| Formula | Space group | System | Theory | Remark | Result | measured |
|---|---|---|---|---|---|---|
| Cu₁₁Mn₁₃O₃₂ | R3 | temperature: 300, grain: 50 | Boltzmann equation in r2SCAN+U | without scattering by spins | r2SCAN+U BTE lattice thermal conductivity κ_lat at 300 K, averaged over x, y and z 2.62 W m-1 K-1; lowest directional κ_L at 300 K (r2SCAN+U, phonon BTE) 2.61 W m-1 K-1; κ_L,max/κ_L,min at 300 K from the r²SCAN+U phonon BTE 1.02; κ_l,avg at T = 300 K and grain size d = 50 nm from r²SCAN+U 1.7 W m-1 K-1 | - |
| LaCuSb2 | P4/nmm | - | linear response in PBEsol | - | λ 0.42 | - |
| YPt₃Si | P4mm | - | revTPSS | - | net magnetization 0.00 μB per atom | - |
| PaAs₂ | P4/nmm | - | isotropic Eliashberg theory in r2SCAN | - | T_c (iso. Eliashberg, r2SCAN) 0.0 K | - |
| CaIn5O8 | F-43m | - | r²SCAN | - | current spin polarization (I_maj − I_min)/(I_maj + I_min) 0.00 %; minimum plasma frequency over all directions 2.66 eV; largest plasma energy ħω_p along any direction 2.66 eV; ρλ figure of merit 46.0 10⁻¹⁶ Ω m²; (ρλ)_min (best transport axis) 46.0 10⁻¹⁶ Ω m²; worst-axis ρλ product 46.0 10⁻¹⁶ Ω m² | - |
| CeMn₂Si₂ | I4/mmm | - | r²SCAN | the magnetic order is undecided | net magnetization 0.21 μB per atom | - |
| In2SnTe | I-42d | (102) surface | r2SCAN+rVV10 | - | specific surface energy 0.52 J m⁻² | - |
| MgFeGaO₄ | P4₁22 | - | HSE | - | calculated minimum direct band gap 3.38 eV; calculated band gap with SOC 3.24 eV | - |
| ZnAlSbTe | Pmm2 | (112) surface | r²SCAN | - | specific surface energy 0.46 J m⁻² | - |
| MgCu2 | Fd-3m | - | r²SCAN | - | cell volume per atom 14.0 A^3/atom | volume 14.42 Å³/atom (diffraction) |
| YAgTe₂ | P4̄2₁m | - | r2SCAN+rVV10 | - | volumetric mass density 6.40 g/cm3; E_hull (compound itself excluded from the hull) 2 meV atom⁻¹; cohesive energy 4.21 eV per atom | density 6.45 g/cm³ (tetragonal, AgGdTe2 type, X-ray) |
| ZnNi4O5 | C2/m | - | r2SCAN+U | without scattering by spins | BTE-calculated LTC along the a axis at 300 K using r2SCAN+U 18.64 W m-1 K-1; r2SCAN+U phonon thermal conductivity in the b direction at 300 K from the Boltzmann transport equation 22.77 W m-1 K-1; κ_L along c at 300 K (r2SCAN+U, phonon BTE) 18.81 W m-1 K-1; lattice thermal conductivity along the most conductive direction at 300 K (BTE, r2SCAN+U) 22.77 W m-1 K-1; κ_l,avg (300 K, isotopically pure, BTE, r²SCAN+U) 19.74 W m-1 K-1 | - |